Calculated properties

* L12 FePd<sub>3</sub>: revPBE (remark: doubtful) density of electronic states g(E) within roughly 0.2 eV on either side of the Fermi level 0.815 states/eV per atom
* ordered CuAl<sub>0.5</sub>Ga<sub>0.5</sub>O<sub>2</sub> (space group P-31m, No. 162): PBE+D4 (remark: doubtful: it includes the strain energy of another functional's geometry) energy per atom referenced to the P-3m1 atomic arrangement -4.520 meV atom⁻¹
* C<sub>3</sub>GeSi<sub>2</sub> (space group P3m1, No. 156): DFT (LDA) (remark: doubtful: it includes the strain energy of another functional's geometry) E<sub>form</sub> 0.54 eV atom⁻¹
* BaHfO<sub>6</sub>Ti<sub>2</sub> (space group R3, No. 146): PET-OMat-S (machine-learned potential) bulk modulus B<sub>0</sub> 140 GPa
* CuF<sub>8</sub>Na<sub>4</sub>Pd (space group P-1, No. 2), biaxial ε<sub>∥</sub> = -0.8%, (100) plane: DFT-HSE06 largest local magnetic moment (spin contribution) 0.813 μ_B
* ordered Ge<sub>1.5</sub>Sn<sub>1.5</sub>N<sub>4</sub> (space group P-6, No. 174), biaxial ε<sub>∥</sub> = +2.4%, (0001) plane: HSE06@PBE computed minimum direct energy gap 1.337 eV
* ordered GaSe<sub>0.875</sub>S<sub>0.125</sub> (space group P3m1, No. 156), biaxial ε<sub>∥</sub> = -1.2%, (0001) plane: PBE+D3(BJ) a-axis length 3.706 Å, c lattice constant 31.79 Å, ρ<sub>calc</sub> 5.017 g/cc, average nearest-neighbor distance ⟨d<sub>NN</sub>⟩ 2.440 Å, shortest Ga–neighbor distance in the first coordination shell 2.377 Å, largest Ga–ligand distance in the first coordination shell 2.459 Å
* ordered CuGaS<sub>0.75</sub>Se<sub>1.25</sub> (space group P3m1, No. 156): PBE+D3(BJ) E<sub>form</sub> -0.24 eV atom⁻¹
* CCaO<sub>3</sub> (space group Pnma, No. 62), biaxial ε<sub>∥</sub> = -0.8%, (001) plane: DFT-r2SCAN largest C–ligand distance in the first coordination shell 1.294 Å, strain component in the direction normal to (001) 1.273 %
* Sn2GeSi3N8 (space group Pm): SevenNet-0 (machine-learned potential) E<sub>form</sub> -0.35 eV atom⁻¹
* B<sub>3</sub>Pt<sub>4</sub> (space group C2/c, No. 15): PET-OMat-S (machine-learned potential) lowest q = 0 optical phonon frequency ν<sub>opt</sub> (minus sign if imaginary) 39.60 cm-1
* Co3InN (space group Pm-3m), +2% uniaxial strain along [111], other dimensions held: RPBE density of electronic states g(E) within roughly 0.2 eV on either side of the Fermi level 0.557 states/eV per atom, electron spin polarization in an energy window around E<sub>F</sub> -50.01 %, largest local magnetic moment (spin contribution) 1.027 μ_B, strain-induced change in total energy 3.991 meV atom⁻¹, uniaxial stress (+ tensile, − compressive) 5.576 GPa
* Br<sub>8</sub>SbV (space group P2, No. 3): PBE+D3(BJ) E<sub>form</sub> -0.85 eV atom⁻¹
* Zr3Sc (space group Pm-3m), +3.38% shear strain between [110] and [001]: vdW-DF-cx Fermi-level density of states 1.592 states/eV per atom
* BiNaS<sub>2</sub> (space group Fddd, No. 70): r2SCAN+D3(BJ) computed energy band gap 1.02 eV [lab value: BiNaS2 (alloy, Fm-3m): band gap 1.4 eV (nanostructure, optical absorption)]
* GeMgO<sub>5</sub>Ti (space group Amm2, No. 38), biaxial ε<sub>∥</sub> = -1.2%, (010) plane: DFT-PBEsol cell volume per atom 10.9 Å³ per atom
* PtNiSi2 (space group Pmn21): DFT-r2SCAN density of electronic states g(E) within roughly 0.2 eV on either side of the Fermi level 0.254 states/eV per atom
* S<sub>2</sub>W (space group P6<sub>3</sub>/mmc, No. 194), biaxial ε<sub>∥</sub> = +1%, (0001) plane: PBE+D3(BJ) (remark: without LO-TO splitting) ω<sub>max</sub>(Γ) 434 cm-1 [lab value: unstrained S2W (P63/mmc): highest zone-centre phonon 438.3 cm⁻¹ (powder, 300 K, infrared reflectance)]
* Al<sub>2</sub>BaNb<sub>2</sub>O<sub>12</sub>Pb<sub>3</sub> (space group I4mm, No. 107): SevenNet-l3i5 (machine-learned potential) (remark: without LO-TO splitting) ω<sub>max</sub>(Γ) 856 cm-1
* CsKMgTe<sub>2</sub> (space group P-4m2, No. 115): DFT-PBEsol m<sub>e</sub>* 0.25 m0
* Fe<sub>2</sub>MnNi<sub>3</sub> (space group P4/mmm, No. 123), biaxial ε<sub>∥</sub> = -1%, (001) plane: DFT-PBEsol magnetic moment per atom 1.26 μ_B/atom
* Hf<sub>8</sub>O<sub>13</sub> (space group R-3, No. 148): MACE-MPA-0 (machine-learned potential) E<sub>form</sub> -3.24 eV atom⁻¹
* CaZnO2 (space group P3m1): LAK computed minimum direct energy gap 2.112 eV
* B2 AlNi (space group Pm-3m, No. 221), biaxial ε<sub>∥</sub> = +1.6%, (110) plane: EAM (force field) lowest q = 0 optical phonon frequency ν<sub>opt</sub> (minus sign if imaginary) 296.7 cm-1